Calculated properties

formula	space group	case	theory	remark	result	measured
calcite-type vanadium borate	-	+2.4% biaxial strain in (0001), no Poisson relaxation	PBEsol	doubtful	energy relative to the unstrained structure 16.85 meV atom⁻¹	-
CrCoBr4	Cmmm	at 2 GPa	PBEsol	-	cell volume per atom 21.6 Å^3/atom	-
TaFe6Si6	P6/mmm, no. 191	-	PW91	not the ground state	DOS within ~0.4 eV of EF 0.841 states/eV per atom; spin polarisation of the electronic states near the Fermi level -42.23 %; highest spin moment of any atom 1.287 Bohr magnetons	-
B2 NiTi	Pm-3m, no. 221	-	EAM (force field)	-	cell volume per atom 14.2 Å^3/atom	NiTi (P21/m): volume 13.73 Å³/atom (diffraction)
AgCu2Sn	Pm	-	PBE	-	cell volume per atom 16.3 Å^3/atom	-
ScSn2BiO6	Imm2, no. 44	(001) biaxial strain, ε = -3%	PET-OMat-S+D3(BJ) (machine-learned potential)	-	cell volume per atom 14.6 Å^3/atom	-
GaSbSe3	-	nanosheet	optB86b-vdW	-	conduction-band effective mass 0.33 m_0	-
InGaPAs	R3m, no. 160	(0001) biaxial strain, ε = +0.5%	PET-OMat-S (machine-learned potential)	-	lowest optical phonon frequency at Γ (imaginary shown as negative) 52.54 cm-1	-